Simulation summary

| formula | space group | functional | B0 [GPa] | observed |
|---|---|---|---|---|
| Nb7Ge | I4/mmm | PET-OMat-S (machine-learned potential) | 156 | - |
| Na3P (sodium phosphide) | Pm-3m | HISS | 15 | Na3P (hexagonal Na3As-type, P63/mmc): bulk modulus = 26.5 GPa (powder, 300 K, XRD pressure-volume data) |